First-principles data

HSEsol gives chalcopyrite MgSiSb2 a cell volume per atom of 29 Å^3/atom.

r²SCANh gives Na3PtO4 (P2/c) a cell volume per atom of 12 Å^3/atom.

r²SCAN gives Ta2Ru4SnGe (P4/mmm) a cell volume per atom of 15 Å^3/atom.

r²SCAN predicts that Zr3Sn2ON (P2/m) has a cell volume per atom of 17 Å^3/atom.

r²SCAN predicts that Ti2MoC3 (P63/mmc) has a cell volume per atom of 10 Å^3/atom.

r²SCAN predicts that Ti6In2Al2N3 (R-3m) has a cell volume per atom of 14 Å^3/atom.

r²SCAN gives AlCr3O6 (R-3) a cell volume per atom of 10 Å^3/atom.

r²SCAN gives Zr4W3Re5 (Amm2) a cell volume per atom of 18 Å^3/atom.

HSE gives SrAl2Ge2O8 (P-3) a cell volume per atom of 15 Å^3/atom.

GGA-PBEsol predicts that B20 cobalt monogermanide has a cell volume per atom of 12 Å^3/atom.

r²SCAN predicts that Ir13Ga12Si16 (Pm-3m) has a cell volume per atom of 15 Å^3/atom.

r²SCAN predicts that Ba2Sc8Ir5Cu3 (I4/mmm) has a cell volume per atom of 21 Å^3/atom.

r²SCAN predicts that Ti4Ga2C3 (P-3m1) has a cell volume per atom of 13 Å^3/atom.

As measured, Sn2Ta2O7 (Fd-3m) has a volume of 13.04 Å³/atom (diffraction). r²SCAN gives Sn2Ta2O7 (C2/c) a cell volume per atom of 15 Å^3/atom.

r²SCAN gives CoReN2 (P-6) a cell volume per atom of 11 Å^3/atom.

r²SCAN gives Fe2MnSn (P4/mmm) a cell volume per atom of 14 Å^3/atom.

r²SCAN gives KAg2Au3 (P6/mmm) a cell volume per atom of 21 Å^3/atom.

r²SCAN predicts that OsIrSiP7 (P2_1) has a cell volume per atom of 16 Å^3/atom.

r²SCAN predicts that TaNiPt2 (Pmmn) has a cell volume per atom of 14 Å^3/atom.

r²SCAN predicts that BaSc2Se4 (Cmcm) has a cell volume per atom of 26 Å^3/atom.

r²SCAN predicts that Co3NiPt5 (Imm2) has a cell volume per atom of 14 Å^3/atom.

HSEsol gives Tl2Ag7Zn16Al7Te32 (Cm) a cell volume per atom of 29 Å^3/atom.

r²SCAN predicts that PbHf6O13 (P-1) has a cell volume per atom of 12 Å^3/atom.

GGA-PBEsol gives Al47PbSi16 (I4/mmm) a cell volume per atom of 16 Å^3/atom.

r²SCAN+rVV10 gives Hf4Nb8TlSi12Sb8Te4 (Cm) a cell volume per atom of 20 Å^3/atom.

r²SCAN+rVV10 predicts that LuAcS3 (Pnma) has a cell volume per atom of 24 Å^3/atom.

r²SCAN gives Cs4PbMg3I12 (R-3m) a cell volume per atom of 44 Å^3/atom.

HSE predicts that Ge2SeS (P-6) has a cell volume per atom of 32 Å^3/atom.

r²SCAN+D4 predicts that BiCuTe2 (Pnma) has a cell volume per atom of 30 Å^3/atom.

r²SCAN predicts that ZnNb35O36 (Pmmm) has a cell volume per atom of 12 Å^3/atom.

r²SCAN+rVV10 predicts that La27As22Te7 (C2/m) (no spin) has a cell volume per atom of 31 Å^3/atom.

r²SCAN predicts that V4B11 (P6/mmm) has a cell volume per atom of 7 Å^3/atom.